formula, symmetry, case, functional, remark, result, expt.
GeIn2Te4, -, "Cl dopant on a Te site (6-fold site) in a sheet, 25% Cl doping", WC, -, DOS within ~0.4 eV of E_F 0.412 states/eV per atom, -
(101)-oriented Co2SrAs2 surface, I4/mmm, 3.8 Å thick layer, AM05, -, surface formation energy 1.14 J/m², -
(100)-oriented CoRuGeSi surface, P21, 13.9 Å thick layer, DFT (LDA), -, workfunction 4.64 eV, -
TaBiBa2O6, R-3, "K dopant on a Ba site, sublattice concentration 1/6", RPBE, doubtful, total magnetic moment per cell 0.326 μB; highest spin magnetic moment among all atomic sites 0.028 μB, -
costibite CoSbS, -, "neutral S-on-Co antisite defect, relative to the pure elements, supercell of 24 atoms", DFT-PBEsol, -, formation enthalpy 2.60 eV, -
In2SeS, P-6m2, "neutral missing In atom (next to 1 In and 3 S), relative to the pure elements, supercell of 32 atoms", SevenNet-0+D3(BJ) (machine-learned potential), -, formation enthalpy 2.61 eV, -
RbCsO2, Imm2, -, TPSS, -, conduction-band effective mass 0.61 m0, -
(010)-oriented FeB-type NiY surface, -, 4.1 Å thick layer, CHGNet 0.3.0 (machine-learned potential), -, surface formation energy 0.99 J/m², -
(100)-oriented V2Ti2CN surface, C2/m, 3.4 Å thick layer, DFT-PBEsol, -, ⟨d_NN⟩ 1.954 Å; height difference between the highest and lowest nuclei in the film 2.772 Å; shortest nearest-neighbor distance 1.890 Å, -
NbAs2, C2/m, -, AM05, doubtful: it includes the strain energy of another functional's geometry, formation energy from the elements -0.57 eV/atom, -
L12 AlZr3, -, -, PET-MAD-S 1.6 (machine-learned potential), -, mean atomic volume 21.2 Å^3/atom, volume 21.18 Å³/atom (diffraction)
(11-20)-oriented GaAlAs2 surface, P3m1, 8.0 Å thick layer, DFT-PBEsol, -, E_vac − E_CBM 3.98 eV, -
hexagonal Na3Sb, -, -, DFT (LDA), -, formation energy from the elements -0.45 eV/atom, formation enthalpy -219.5 kJ/mol (298 K)
ScInO3, R32, -, DFT-PBE, -, mean atomic volume 12.7 Å^3/atom, -
GeSiO4, Cmmm, "neutral missing Ge atom, 24 atoms/cell", revPBE, "doubtful: the moment doesn't fit the electron count, so bands are partly filled on this k-mesh", total magnetic moment per cell 3.654 μB; highest spin magnetic moment among all atomic sites 0.628 μB, -
Nb2W2SSe7, Pm, -, r2SCAN+D3(BJ), doubtful, DOS within ~0.4 eV of E_F 0.347 states/eV per atom, -
(0001)-oriented α-Ga2O3 surface, R-3c, 9.1 Å thick layer, PBE+D3(BJ), -, E_vac − E_CBM 4.23 eV, Ga2O3 (C2/m): electron affinity 4 eV
(100)-oriented Bi2O2S surface, I4/mmm, 3.8 Å thick layer, DFT (LDA), -, calculated E_gap 1.41 eV, -
(100)-oriented Al2GaInN4 surface, I-4, 4.6 Å thick layer, DFT-PBE, -, surface formation energy 2.18 J/m², -
(110)-oriented Pt surface, -, 7.0 Å thick layer, DFT-r2SCAN, -, DOS within ~0.2 eV of E_F 1.768 states/eV per atom, -
(0001)-oriented Nb3Te4 surface, P63/m, 9.1 Å thick layer, DFT-PBE, -, ⟨d_NN⟩ 2.755 Å; height difference between the highest and lowest nuclei in the film 8.109 Å; shortest nearest-neighbor distance 2.665 Å, -
(010)-oriented SnSi2Ge3 surface, Imm2, H-terminated 12.3 Å slab, DFT-PBE, -, γ (relative to bulk and molecular H2) 0.241 J/m², -
WMoTe4, -, "Bi substituting for Mo in a sheet, 1 in 6", DFT-PBE, -, workfunction 4.57 eV, -
CrWSi4, C2/m, "Mn dopant on a Cr site, sublattice concentration 1/6", DFT-r2SCAN, -, DOS within ~0.4 eV of E_F 0.135 states/eV per atom; spin polarisation of the electronic states near the Fermi level 20.95 %; total magnetic moment per cell 0.959 μB; highest spin magnetic moment among all atomic sites 1.149 μB, -
zincblende InN, -, "Pb dopant on an In site, sublattice concentration 1/16", r2SCAN+rVV10, -, calculated largest spacing between adjacent energy levels near the Fermi level 0.319 eV; calculated gap between the highest occupied and lowest unoccupied levels 0.000 eV, "undoped InN (zincblende, F-43m): band gap 0.61 eV (direct)"
TaFePb2O6, Fm-3m, -, DFT-PBEsol, not the ground state, highest spin magnetic moment among all atomic sites 3.794 μB, "TaFePb2O6 (alloy, R3m): ordered moment 3.08 μB (for Fe, 10 K, neutron powder diffraction)"
Zr3HfO8, C2/m, -, optB88-vdW, doubtful: it includes the strain energy of another functional's geometry, formation energy from the elements -3.76 eV/atom, -
(11-20)-oriented delafossite CoPtO2 surface, -, 5.6 Å thick layer, DFT-PBEsol, -, surface formation energy 1.82 J/m², -
BiSn2Sb3Te8, Pm, -, rev-vdW-DF2, -, mean atomic volume 33.0 Å^3/atom, -
(110)-oriented Si surface, -, H-terminated 15.4 Å slab, revTPSS, -, VBM depth below vacuum 4.72 eV, -
(001)-oriented B20 CoSi surface, -, 4.4 Å thick layer, DFT (LDA), -, workfunction 4.85 eV, CoSi (P213): work function 4.87 eV (polycrystal)
Pd6AlBBi, P-6, "neutral missing Pd atom (8-fold site), 27 atoms/cell", DFT-r2SCAN, -, largest atomic shift in the host crystal 0.115 Å, -